DFT results

Compound; Space group; System; Functional; Remark; Result; experiment
Li2CdSiO4; #121; -; DFT (r2SCAN); -; "density 4.23 g/cm³; cohesive energy 4.91 eV/atom"; -
BaTiO3; #36; -; DFT (r2SCAN); -; volume 13.7 Å³ per atom; BaTiO3 (R3m): volume = 12.83 Å³/atom (diffraction)
KHSO4·H2O; #1; -; r2SCAN+rVV10; -; formation energy -1.50 eV per atom; -
NpCo2; #160; -; DFT (r2SCAN); -; volume 14.9 Å³ per atom; NpCo2 (Fd-3m): volume = 14.56 Å³/atom (diffraction)
CuZnBS3; #9; -; HSEsol; -; "computed least direct gap 3.53 eV; density 4.19 g/cm³"; -
BaCaSn; #62; -; DFT (PBE); -; volume 38.4 Å³ per atom; -
AgZrIO6; #149; -; HSE06+D3; -; "computed least direct gap 2.39 eV; density 5.50 g/cm³; energy above competing phases 278 meV/atom"; -
LiScBr4; P2/c; -; r2SCAN+rVV10; -; volume 26.3 Å³ per atom; -
Tl2TcCl6; #225; -; DFT (r2SCAN); -; formation energy -1.19 eV per atom; -
LiPO3; #122; gap: HSE06; the Bethe-Salpeter equation (on r2SCAN's bands); -; "binding energy of the lowest singlet exciton by the Bethe-Salpeter equation 1.389 eV; height of the first bright exciton above the lowest singlet 0.000 meV; total oscillator strength of the first bright exciton 0.28 per nm³; best-polarised oscillator strength of the first bright exciton 0.4 per nm³; height of the lowest singlet exciton above the lowest triplet 333.1 meV"; -
Cs2V5O13; #107; -; DFT (r2SCAN); -; volume 17.9 Å³ per atom; -
Cs2CaSiTe4; I-42m; -; r2SCAN+rVV10; -; net magnetic moment 0.00 μB per atom; -
Li2AgAuO4; #136; element: Li; PBEsol, harmonic; -; "lowest optical phonon at Γ (negative if imaginary) by PBEsol 61 cm⁻¹; highest phonon at Γ without the LO shift by PBEsol 647 cm⁻¹; lowest phonon among the waves that double the cell (negative if imaginary) by PBEsol 26 cm⁻¹; most imaginary phonon (negative, or 0 if there is none) by PBEsol 0 cm⁻¹; top of the phonon spectrum by PBEsol 667 cm⁻¹; mean phonon frequency by PBEsol 378 cm⁻¹"; -
Mg2CoNiSi2; #40; -; a learned potential, on a structure that the potential relaxed and DFT didn't; -; "volume by a learned potential, on a structure that it relaxed and DFT didn't 13.36 Å³ per atom; formation energy by a learned potential, on a structure that it relaxed and DFT didn't -0.365 eV per atom; energy above rivals by a learned potential, on a structure that it relaxed and DFT didn't 45 meV per atom"; -
Ba2MgCl6; #87; -; r2SCAN+rVV10; -; volume 25.6 Å³ per atom; -
cubic perovskite LiEuH3; -; -; DFT (PBE); -; "density 5.24 g/cm³; energy above competing phases -7 meV/atom; cohesive energy 2.59 eV/atom; states at Fermi level 0.09 per eV per atom"; -
Ba4Mo13O14N7; R-3m; -; DFT (r2SCAN); -; formation energy -1.72 eV per atom; -
K2NaIF2; #123; compare: mixture; RPBE against the same mixture; -; energy in RPBE above the mixture of its competing phases 43 meV per atom; -
ZrOsSi; #62; -; DFT (r2SCAN); -; computed band gap 0.00 eV; band gap = 0 eV (a metal, no gap)
LaRe2Ni9; #166; -; DFT (r2SCAN); -; bulk modulus 195 GPa; -
Mn2Fe4As3; Amm2; -; DFT (PBE); -; volume 12.8 Å³ per atom; -
CsSrRu4As4; #123; -; DFT (PBEsol); -; "density 7.19 g/cm³; states at Fermi level 0.40 per eV per atom"; -
NaCrGe2O6; C2/c; -; DFT (r2SCAN); the magnetic order is undecided; "largest atomic moment 2.41 μB; magnetisation 0.31 T; lead of parallel spins over the best other order 0.0 meV per magnetic atom"; -
LiSrP; #194; -; the Wannier-Mott model (on r2SCAN's masses and permittivity); -; computed binding energy of the exciton that the optical gap counts 0.05 eV; -
ordered U2Zr0.5Ti0.5; #47; -; DFT (PBE); -; "density 15.30 g/cm³; energy above competing phases 67 meV/atom; cohesive energy 6.07 eV/atom; states at Fermi level 2.09 per eV per atom"; -
NdMn6Ge6; #191; -; DFT (r2SCAN); "4f moments left out; the magnetic order is undecided"; net magnetic moment 0.00 μB per atom; -
Ba2NdAlO5; #4; -; hybrid DFT (HSE06); 4f levels left out; computed band gap 5.30 eV; -
Ca3Cu2Zn2P4; #164; -; DFT (PBE); -; "density 4.00 g/cm³; energy above competing phases 0 meV/atom; cohesive energy 3.44 eV/atom; states at Fermi level 0.02 per eV per atom"; -
TiPdGe; #62; -; DFT (r2SCAN); -; "density 8.12 g/cm³; energy above competing phases -77 meV/atom; cohesive energy 4.96 eV/atom; states at Fermi level 0.11 per eV per atom"; -
Nb5Al3B; #193; compare: mixture; DFT (PBE); -; "volume in PBE 16.00 Å³ per atom; formation energy in PBE -0.414 eV per atom"; -
InVO4; Cmcm; -; DFT (r2SCAN); -; "density 4.69 g/cm³; cohesive energy 5.35 eV/atom"; InVO4 (phase not stated): density = 4.61 g/cm³ (crystalline phase)
Pb2ZnF6; #42; -; hybrid DFT (HSE06); -; formation energy -2.41 eV per atom; -